Computed values

compound & space group & case & method & remark & result & expt. \\
\hline
rhombohedral ordered K₀.₅Li₀.₅Br & R3̄m, no. 166 & - & DFT-HSE06 & - & calculated Eg 5.67 eV & - \\
Chevrel-phase NaMo₆Se₈ & - & wavelength: 555, thickness: 200 & DFT-PBEsol & - & b* value -2; C* value in CIELAB colour space 7; solar absorptivity of a planar surface 60 %; light transmittance τv of a layer of thickness 200 nm under daylight illumination 0.0 %; width of the spectral range with hyperbolic behavior 0.00 eV; difference in %R between polarizations (λ = 555 nm) 3 points & - \\
CuSe & F-43m & - & r²SCAN+rVV10 & - & atomic volume 19.9 Å^3/atom & CuSe (P63/mmc): volume 19.31 Å³/atom (diffraction) \\
orthorhombic BeCH₄Cl₂ & Ama2, no. 40 & - & r²SCAN+D3 & - & calculated smallest direct gap 7.58 eV & - \\
hexagonal Sc₆Rh₄Sn & P6̄m2, no. 187 & - & DFT-r2SCAN & - & volume-normalized absorption cross-section of a small spherical particle in water, averaged over λ = 700–1350 nm 6.3 μm² per μm³; volume-normalized absorption cross-section of a small spherical particle in water, averaged over λ = 400–700 nm 12.3 μm² per μm³ & - \\
cubic Th₂PoTe & Fm3̄m, no. 225 & - & r²SCAN+rVV10 & - & calculated Eg 0.00 eV & - \\
tetragonal strontium fluoroberyllate & I4₁/a, no. 88 & - & DFT-r2SCAN & - & calculated density 3.90 g/cm^3; cohesive energy of the solid 5.43 eV atom⁻¹ & - \\
triclinic ordered GaPSe₀.₇₅S₃.₂₅ & P1, no. 1 & - & r²SCAN+rVV10 & - & largest principal effective mass of holes 1.70 m0; energy separation to the next band at the valence band maximum 0.54 eV; minimum interband spacing to the next-higher band over near-edge electron states 0.03 eV; minimum energy spacing between the highest and second-highest valence bands near the band edge 0.37 eV; energy of the lowest opposite-spin conduction state above the conduction band minimum 0.00 eV; splitting between the spin-up and spin-down valence band maxima 0.00 eV & - \\
cubic PaPdBi & F4̄3m, no. 216 & - & r²SCAN+rVV10 & - & E_f -0.41 eV atom⁻¹ & - \\
KNaSiF6 & R3 & - & DFT-r2SCAN & without LO-TO splitting & top zone-centre optical mode 729 cm-1 & - \\
hexagonal Li₆PCl₃ & P6̄m2, no. 187 & - & DFT-r2SCAN & - & calculated density 1.63 g/cm^3; cohesive energy of the solid 3.18 eV atom⁻¹ & - \\
rhombohedral Ca₂Hg₂Te & R3̄m, no. 166 & - & DFT-r2SCAN & - & calculated density 6.96 g/cm^3; formation energy with respect to competing phases 118 meV/atom; cohesive energy of the solid 2.44 eV atom⁻¹; Fermi-level density of states 0.33 per eV per atom & - \\
hexagonal Zr₅Pb₃P & P6₃/mcm, no. 193 & - & a learned potential, at 300 K with vibrations, on a structure that the potential relaxed and DFT didn't & - & V(300 K) from an ML potential including phonons 21.49 Å^3/atom & - \\
orthorhombic scandium oxyhydroxide & Cmc2₁, no. 36 & - & r²SCAN+D4, at 0 K, by one route & - & spontaneous polarization Ps 23.0 μC/cm² & - \\
TlSe-type InGaTe2 & I4/mcm & - & r²SCAN+rVV10 & - & calculated density 6.12 g/cm^3; formation energy with respect to competing phases 79 meV/atom; cohesive energy of the solid 3.02 eV atom⁻¹; Fermi-level density of states 0.05 per eV per atom & - \\
orthorhombic Na₅Bi₂H & Amm2, no. 38 & - & DFT-HSE06 & - & Heyd–Scuseria–Ernzerhof (HSE06) energy gap Eg 0.32 eV & - \\
tetragonal RbCu₂S₂ & I4/mmm, no. 139 & - & DFT-PBEsol & - & room-temperature resistivity 43.8 μΩ cm & - \\
RbIn(SeO3)2 & P-3m1 & - & DFT-HSE06 & without LO-TO splitting & top zone-centre optical mode 951 cm-1 & - \\
cubic CdSc₂S₄ & Fd3̄m, no. 227 & - & DFT-r2SCAN & - & atomic volume 22.3 Å^3/atom & - \\
wurtzite copper(I) hydride & - & - & Boltzmann transport at a constant relaxation time (r²SCAN's bands fitted to HSE06's, with spin-orbit coupling) & - & hole conductivity effective mass at p = 10²¹ cm⁻³ and 600 K 0.49 m0; CRTA Seebeck coefficient α at a p-type doping level of 10²¹ cm⁻³ and 600 K 104 μV/K; n-type PF_best/PF_worst at 600 K and the optimal doping for the best axis 9.6; best-to-worst-axis S²σ ratio at 600 K, at the hole concentration that maximizes the best-axis S²σ 1.7; complexity factor Nv*K* for n-type doping of 10²¹ carriers/cm³ at 600 K 4.3; Nv*K* at 600 K for a hole density of 10²¹ cm⁻³ 7.7 & - \\
K2Mg8Cd9 & R-3m & - & DFT-r2SCAN & - & E_f -0.07 eV atom⁻¹ & - \\
orthorhombic PtZnGe & Pnma, no. 62 & - & DFT-r2SCAN & - & atomic volume 15.9 Å^3/atom & - \\
PtGa2Se4 & I4/m & - & r²SCAN+rVV10 & - & lowest optical phonon frequency ω_opt(Γ) 85 cm-1; maximum phonon frequency ω_max at Γ (with NAC) 291 cm-1; Pekar factor 1/ε∞ − 1/ε_0 0.0251 & - \\
tetragonal LiPtH₂ & P4/mmm, no. 123 & - & DFT-PBEsol & - & resistivity of a square wire of width 8 nm at 300 K 8.3 μΩ cm & - \\